Calculations on substitutional Al on the Fe site (Al$_{\mathrm{Fe}}$) in Ta-W-Fe compound Ta$_3$W$_2$Fe (P4/mmm, tetragonal) (sublattice concentration 1/4) with r²SCAN yield a unit cell dimension a of 3.216 Å, a lattice parameter c of 9.443 Å, a mean dopant–neighbour distance over the 8 closest atoms of 2.768 Å and a relative change in mean atomic volume of 1.256 %.
With r²SCAN, we obtain for the Hf-Cu-In compound HfCu$_8$In$_3$ (P1, triclinic) a unit cell dimension a of 4.967 Å, a cell parameter along the b axis of 4.967 Å and a lattice parameter c of 8.633 Å.
With GGA-PBEsol, we obtain for the Mn-Fe-Co compound Mn$_2$FeCo (I-4m2, tetragonal) (remark: doubtful) a unit cell dimension a of 3.456 Å and a lattice parameter c of 6.957 Å.
With r²SCAN, we obtain for tetragonal BaMoO$_4$ a unit cell dimension a of 5.616 Å and a lattice parameter c of 12.75 Å. When it is measured, a = 5.56 Å (powder XRD).
Calculations on substitutional Ru on the Ga site (Ru$_{\mathrm{Ga}}$) (site 2 of 3) in In$_5$Ga$_3$P$_4$As$_4$ (Cm, monoclinic) (sublattice concentration 1/6) with r²SCAN yield a unit cell dimension a of 26.95 Å, a cell parameter along the b axis of 4.133 Å, a lattice parameter c of 7.159 Å, a mean dopant–neighbour distance over the 4 closest atoms of 2.370 Å and a relative change in mean atomic volume of -0.466 %.
With r²SCAN, we obtain for the Zr-Ti-Al compound Zr$_2$Ti$_3$Al (P-62c, hexagonal) a unit cell dimension a of 5.308 Å and a lattice parameter c of 9.366 Å.
With r²SCAN, we obtain for substitutional S on the Se site (S$_{\mathrm{Se}}$) in manganese nickel selenide MnNi$_3$Se$_4$ (P-43m, cubic) (sublattice concentration 1/16) a unit cell dimension a of 5.310 Å, a mean dopant–neighbour distance over the 4 closest atoms of 2.162 Å and a relative change in mean atomic volume of -0.716 %.
With r²SCAN, we obtain for rubidium at the potassium position (site 2 of 2) in K2CaHfSe4 (P2/m) (1 of 8 replaced) a unit cell dimension a of 7.213 Å, a cell parameter along the b axis of 4.081 Å, a lattice parameter c of 7.962 Å, a mean dopant–neighbour distance over the 6 closest atoms of 3.261 Å and a relative change in mean atomic volume of 0.953 %.
Calculations on the yttrium copper oxide Y$_2$CuO$_4$ (Cmce, orthorhombic) with r²SCAN yield a unit cell dimension a of 11.75 Å, a cell parameter along the b axis of 5.447 Å, a lattice parameter c of 5.446 Å, a calculated density of 5.819 g/cm^3, an avg. NN distance r$_{NN}$ of 2.098 Å and a shortest interatomic distance d$_{min}$ of 1.946 Å.
With r²SCAN, we obtain for the Ca-Zn-Sn compound CaZnSn (F-43m, cubic) a unit cell dimension a of 6.661 Å.
Calculations on F substituting for O (site 3 of 3) in La2CrO6 (C2/c) (1 in 24) with HSE yield a unit cell dimension a of 14.33 Å, a cell parameter along the b axis of 4.419 Å, a lattice parameter c of 8.455 Å, a mean dopant–neighbour distance over the 5 closest atoms of 2.585 Å and a relative change in mean atomic volume of -0.390 %.
With GGA-PBEsol, we obtain for the Fe-Pt compound FePt$_3$ (P4/mmm, tetragonal) a unit cell dimension a of 3.868 Å and a lattice parameter c of 3.826 Å.
Calculations on Sc substituting for Mo in scheelite-type SrMoO4 (I41/a) (1 in 4) with r²SCAN yield a unit cell dimension a of 5.478 Å, a lattice parameter c of 11.97 Å, a mean dopant–neighbour distance over the 4 closest atoms of 1.995 Å and a relative change in mean atomic volume of 2.003 %.
With r²SCAN, we obtain for the Sc-Fe-Ga compound Sc$_4$FeGa$_3$ (P4/mmm, tetragonal) a unit cell dimension a of 3.236 Å, a lattice parameter c of 13.50 Å, a calculated density of 5.226 g/cm^3, an avg. NN distance r$_{NN}$ of 2.821 Å and an average distance from Ga to its 14 nearest neighbors of 3.067 Å.
With r²SCAN, we obtain for Pb substituting for Al in HfTi3Al2 (P-3m1) (1 in 12) a unit cell dimension a of 4.621 Å, a lattice parameter c of 5.673 Å, a mean dopant–neighbour distance over the 11 closest atoms of 2.958 Å and a relative change in mean atomic volume of 1.334 %.
With r²SCAN, we obtain for Ge substituting for Ga (site 2 of 6) in Ga3AlP3Sb (P3m1) (1 in 18) a unit cell dimension a of 3.974 Å, a lattice parameter c of 26.18 Å, a mean dopant–neighbour distance over the 4 closest atoms of 2.520 Å and a relative change in mean atomic volume of 0.288 %.